Q: What does revPBE+D3 give for a sheet of BiSbTe₃ (#160) (2 layers)?
A: The EA is 4.3 eV.

Task: estimate the DFT (PBEsol) result for the (010) face of monoclinic MgWO₄ (11.5 Å film).
Answer: EA 3.7 eV

Task: estimate the WC result for the (010) face of Ga₃AlN₄ (#8) (4.8 Å film).
Answer: EA 4.1 eV

Task: estimate the r2SCAN+D3(BJ) result for a sheet of GaS.
Answer: EA 3.7 eV

When SnSe (orthorhombic (GeS-type, Pnma)) is measured, the electron affinity is 4.03 eV ((100) face, photoemission plus optical absorption).
Task: estimate the DFT (r2SCAN) result for the (001) face of rock-salt SnSe (6.0 Å film).
Answer: EA 3.2 eV

Task: estimate the DFT (PBE) result for the (10-11) face of Sc₂O₃ (#167) (8.9 Å film).
Answer: EA 2.2 eV

Q: What does DFT-LDA give for a sheet of Al4InGaTe3Se3?
A: The EA is 4.0 eV.

Task: estimate the DFT (PBEsol) result for the (010) face of sinoite (Si₂N₂O) (5.5 Å film).
Answer: EA 3.8 eV

Task: estimate the MS2 result for a neutral missing Te atom in a sheet of Al₂TeSe (36-atom cell) (remark: doubtful).
Answer: EA 4.1 eV

Q: What does DFT (r2SCAN) give for the (100) face of CeCo₂Si₂ (#139) (3.9 Å film)?
A: The EA is 3.9 eV.

Task: estimate the DFT (PBEsol) result for the (11-20) face of Pb₂SeTe (#166) (9.0 Å film).
Answer: EA 3.9 eV

Q: What does DFT (r2SCAN) give for a sheet of InS?
A: The EA is 3.6 eV.